Computed values

dimercury diiodide (I4/mmm), 2 GPa by rev-vdW-DF2 -> computed band-gap energy 0.68 eV; vs measured: HgI (I4/mmm): band gap 2.37 eV (at 300 K, by optical absorption, on a single crystal)
YbRu$_{2}$O$_{4}$ (ytterbium ruthenium oxide) (P2/m) by DFT-HSE06 (remark: 4f levels left out) -> computed band-gap energy 0.00 eV
ordered YTa$_{0.5}$Nb$_{0.5}$Sn (P-4m2), under +3% shear between [110] and [001] by PBEsol+DMFT -> computed band-gap energy 0.00 eV
Au$_{5}$GaP (gold gallium phosphide) (P4/mmm) by HSEsol -> computed band-gap energy 0.00 eV
Cd$_{3}$STe$_{2}$ (Imm2), (001)-plane biaxial strain: -3%, cell clamped out of plane by DFT-HSE06 -> computed band-gap energy 1.26 eV
Ge$_{2}$H$_{6}$O$_{2}$S (Cmcm) by DD-r²SCANH -> computed band-gap energy 5.88 eV
Mn2Co3Si (P63/mmc) by HSE12s -> computed band-gap energy 0.00 eV
NaLuAg$_{2}$Cl$_{6}$ (sodium lutetium silver chloride) (R3), 6 GPa by DFT-HSE06 -> computed band-gap energy 4.66 eV